{"formula": "cubic ZrCaO3", "sg": "Pm-3m, no. 221", "case": "at 1.5 GPa", "measured": "ZrCaO3 (Pm-3m) at ambient pressure: volume 12.99 Å³/atom (diffraction)", "xc": "PBEsol", "volume per atom [Å3/atom]": 14}
{"formula": "MoWSe4", "sg": "Pm, no. 6", "xc": "PBE+D3(BJ)", "⟨d⟩ from the Se site to its 3 NNs [angstrom]": 2.563}
{"formula": "AgAuMg2", "sg": "Fm-3m, no. 225", "case": "+3% biaxial strain in the (111) plane, other dimensions held", "xc": "r2SCAN+rVV10", "density of states within about 0.2 eV of the Fermi energy [states/eV per atom]": 0.256, "Fermi velocity averaged over the Fermi surface [10⁵ m/s]": 13.24}
{"formula": "In2PAs", "sg": "Cm, no. 8", "case": "+2% uniaxial strain along [100]", "xc": "LDA", "energy difference ΔE with respect to the unstrained lattice [meV atom⁻¹]": 2.712, "axial stress under uniaxial loading (tensile positive) [GPa]": 1.674}
{"formula": "SnPbSeTe", "sg": "R3m, no. 160", "case": "-3.6% biaxial strain in the (0001) plane, other dimensions held", "xc": "PET-OMat-S (machine-learned potential)", "lowest zone-centre optic mode frequency (negative when imaginary) [cm^-1]": 50.60}
{"formula": "Ca2Sr2As2O", "sg": "Cmm2, no. 35", "case": "+2% biaxial strain in the (100) plane, other dimensions held", "xc": "PBEsol", "electron effective mass m* [mₑ]": 0.28}
{"formula": "MgP2SnS6", "case": "ultrathin sheet, -0.8% biaxial strain in its plane", "xc": "r2SCAN", "electron effective mass m* [mₑ]": 0.66}
{"formula": "wurtzite CuCl", "sg": "P6_3mc, no. 186", "case": "+0.5% biaxial strain in the (0001) plane", "xc": "PBE", "out-of-plane strain ε⊥ for the (0001) orientation [%]": -0.506}
{"formula": "InLu3S4", "sg": "Pm-3m, no. 221", "xc": "LDA", "density of states within about 0.2 eV of the Fermi energy [states/eV per atom]": 0.334}
{"formula": "Zr2Se3S3", "case": "ultrathin sheet, -1% biaxial strain in its plane", "xc": "PBE", "remark": "doubtful", "E_vac − E_VBM [eV]": 5.0}
{"formula": "Sn6CSi3", "sg": "Cm, no. 8", "xc": "revPBE", "density of states within about 0.2 eV of the Fermi energy [states/eV per atom]": 0.160}
{"formula": "Ga2TeSe", "sg": "R3m, no. 160", "measured": "GaTe0.5Se0.5 (alloy, monoclinic, C2/m): band gap 1.8 eV (nanostructure, photoluminescence)", "xc": "HSE06", "calculated energy band gap [eV]": 1.0}